Simulation summary

* InSbO3 in R3m, #160: LDA bulk modulus B 88 GPa
* BaAg2PtAu in I4mm: PBEsol bulk modulus B 81 GPa
* Si3Ge2Sn in P3m1, #156: PBEsol bulk modulus B 72 GPa
* VMo3 in P4/mmm: MACE-MPA-0 (machine-learned potential) bulk modulus B 292 GPa
* Na4HgSb2 in R-3m: PET-OMAD-S+D3(BJ) (machine-learned potential) bulk modulus B 19 GPa
* CaMgSe2 in R-3m, #166: PBEsol bulk modulus B 58 GPa
* Hf4N in Pm-3m, #221: r2SCAN bulk modulus B 156 GPa
* Cs2KSc3Te6 in C2/m, #12: PBEsol bulk modulus B 32 GPa
* ZrV4Mo in F-43m, #216: PET-MAD-S 1.6 (machine-learned potential) bulk modulus B 154 GPa
* FeNiCu2 in I-4m2: EAM (force field) bulk modulus B 132 GPa
* BaNiF6 in R-3, #148: PBEsol+U bulk modulus B 27 GPa
* Ti2ZrMoN4 in P-6m2, #187: PBEsol bulk modulus B 287 GPa
* Y2SnC in R-3m, #166: PBEsol bulk modulus B 83 GPa
* FeNiZn2 in P4/mmm, #123: PBEsol bulk modulus B 163 GPa
* Mn4AlC in I422: SevenNet-l3i5 (machine-learned potential) bulk modulus B 139 GPa
* PtCd5 in Cmmm: PBEsol bulk modulus B 93 GPa
* Cr2Sn in I4/mmm, #139: r2SCAN bulk modulus B 189 GPa
* Cs2WO4 in I-42m: HSE12 bulk modulus B 15 GPa
* ordered Mo0.5W0.5Se3 in C2/m, #12: PET-OMAD-S (machine-learned potential) bulk modulus B 75 GPa
* Ta2MoAsP2 in Amm2, #38: PET-MAD-S 1.6 (machine-learned potential) bulk modulus B 177 GPa
* Cs2MgBrClI2 in Immm, #71: PET-MAD-S 1.6+D3(BJ) (machine-learned potential) bulk modulus B 18 GPa
* Sn in Cmcm, #63: r2SCAN bulk modulus B 38 GPa [measured: Sn (β, I41/amd): bulk modulus = 58.2 GPa (293 K)]
* RbCl in R3m, #160: PBEsol bulk modulus B 16 GPa [measured: RbCl (cubic, Fm-3m): bulk modulus = 16 GPa (polycrystal, 293 K)]
* TaNbC2 in Pmmn: r2SCAN bulk modulus B 324 GPa
* Ta4NbWC3 in P3m1, #156: MACE-MPA-0 (machine-learned potential) bulk modulus B 263 GPa
* Nb2Cr in I4/mcm, #140: HSE06 bulk modulus B 198 GPa
* SrTaO3 in Imma, #74: MACE-MPA-0 (machine-learned potential) bulk modulus B 178 GPa
* MnSi in Pm-3m, #221: r2SCAN bulk modulus B 257 GPa [measured: MnSi (P213): bulk modulus = 167 GPa (X-ray diffraction in a diamond anvil cell)]
* CaAuAs in P63mc: LDA bulk modulus B 70 GPa
* CSi2 in C2/m, #12: PBEsol bulk modulus B 134 GPa
* MnFe7 in Fm-3m: PBEsol (remark: doubtful) bulk modulus B 233 GPa
* LaSn2Sb in P4/mmm, #123: PBEsol bulk modulus B 63 GPa